MoW₃C₄ (space group Imm2, #44), -0.75% [100] uniaxial strain / DFT-PBEsol / volume: 10.2 Å³ per atom
Ti₂ZrPb₃O₉ (space group Cmmm, #65), external pressure of 5 GPa / DFT-r2SCAN / hole mass (harmonic mean over directions): 0.484 m_e
CuAu-ordered AlGaAs2 (space group P-4m2) / GFN1-xTB (tight binding) / volume: 22.8 Å³ per atom
NiK₃Si₄ (space group Pmmn, #59) / DFT-PBE / largest spin moment on one atom: 0.080 μB
Mg₂SiO₄ (space group I4/mmm, #139) / HSE06@PBE / calculated band gap: 5.27 eV [expt.: Mg2SiO4 (forsterite, Pnma): band gap 8.8 eV]
Sc3InN4 (space group P4/mmm), +2% uniaxial strain along [100] / PET-MAD-S 1.6 (machine-learned potential) / volume: 11.8 Å³ per atom
HgCdTe₂ (space group P3m1, #156), +2.4% [11̄00] uniaxial strain / PBE+D3 / calculated band gap: 0.00 eV
Sc₂YLaO₆ (space group P4/mmm, #123) / HSEsol / calculated band gap: 3.89 eV
NbTa₂N₃ (space group P3̄m1, #164) / PW91 (remark: doubtful: it includes the strain energy of another functional's geometry) / energy of formation: -1.00 eV per atom
InNdBa₂ (space group Fm3̄m, #225) / DFT-PBE / energy of formation: 0.09 eV per atom
Y₂InScO₆ (space group R3, #146) / HSEsol / calculated band gap: 5.40 eV
NiPtGeSi (space group P2₁, #4), -0.75% [100] uniaxial strain / SCAN / density of states within about 0.2 eV of the Fermi level: 0.409 states/eV per atom
Ni₂Sc₂N₃Cl₃ (space group P6̄m2, #187) / HSEsol / largest spin moment on one atom: 1.755 μB
ZnCdMg₂O₄ (space group P3m1, #156) / DFT-r2SCAN / mean electronic relative permittivity: 3.695
FeCrLa₂O₆ (space group Fm3̄m, #225) / DFT-PBEsol (remark: not the ground state) / density of states within about 0.2 eV of the Fermi level: 0.571 states/eV per atom / spin polarisation near the Fermi level: 25.82 % / largest spin moment on one atom: 3.767 μB
AuI (space group P63mc) / DFT-PBEsol / density: 8.324 g/cm³ / lattice constant a: 4.518 Å / mean distance from the Au site to its 4 nearest neighbours: 2.759 Å [expt.: AuI (tetragonal, P42/ncm): density 8.25 g/cm³]
L12 LuAl3 (space group Pm-3m), on the lattice of LuGa3 / PET-OMAD-S (machine-learned potential) / longitudinal speed of sound in a polycrystal: 5.033 km/s / transverse speed of sound in a polycrystal: 3.087 km/s / elastic Debye temperature: 388.3 K
cubic GaSb, +4.5% biaxial strain parallel to (001), zero out-of-plane strain / vdW-DF2 (remark: without LO-TO splitting) / top optical phonon: 161 cm⁻¹ [expt.: unstrained GaSb (zinc blende, F-43m): highest zone-centre phonon 225.6 cm⁻¹ (Raman scattering)]
SrPbHf2O6 (space group Pmm2) / PBE0@PBE / calculated band gap: 5.60 eV
Ag₃Li (space group I4/mmm, #139) / SCAN / density of states within about 0.2 eV of the Fermi level: 0.277 states/eV per atom / mean Fermi velocity: 11.28 10⁵ m/s
alpha-AlLiO₂ / DFT-r2SCAN / static permittivity: 11.0
Zn₃Hg₃S₅Se (space group P3m1, #156) / Stillinger-Weber (force field) / lowest optical phonon at the zone centre (negative if imaginary): 30.76 cm⁻¹
CdZnS2 (space group P3m1) / PET-OMat-S+D3(BJ) (machine-learned potential) / energy relative to the R3m structure: 1.11 meV/atom
ZnGeS₂ (space group P4mm, #99) / DFT-r2SCAN / density of states within about 0.2 eV of the Fermi level: 0.113 states/eV per atom